First-principles data

compound; space group; system; functional; remark; result; measured
LaAg₃Al₂; P6/mmm, #191; -; r2SCAN-L; -; volume per atom 20 Å^3/atom; volume 20.21 Å³/atom (diffraction)
Mn3Co; Pm-3m; on the lattice of Mn3Ir; GAM; -; calculated energy gap 0.0 eV; -
Ti2Ru3In; P4/mmm; -; HSE06 hybrid DFT; -; volume per atom 15 Å^3/atom; -
Sn₃Pb; Pm-3m, #221; -; LAK; doubtful; DOS within ~0.4 eV of E_F 0.486 states/eV per atom; -
Cr3N2; R-3m; -; r2SCAN meta-GGA; -; net magnetization 1.3 Bohr magnetons per atom; -
YbPdCu₄; F-43m, #216; -; r2SCAN meta-GGA; -; lowest zone-centre optic mode frequency (negative when imaginary) 96.68 cm-1; -
SnGe₃Se₄; P3m1, #156; -; r2SCAN+rVV10; doubtful: it relaxed to a cell whose proportions differ from the given one's by over 8%; volume per atom 27 Å^3/atom; -
AlTlSb₂; I-42d, #122; -; DFT (PBEsol); -; "polycrystalline shear modulus in the Voigt-Reuss-Hill approximation 21.69 GPa; polycrystalline Young's modulus (Hill) 55.85 GPa; elastic stiffness c11 62.90 GPa; elastic stiffness c12 33.57 GPa; elastic stiffness c13 34.34 GPa; elastic stiffness c33 63.73 GPa"; -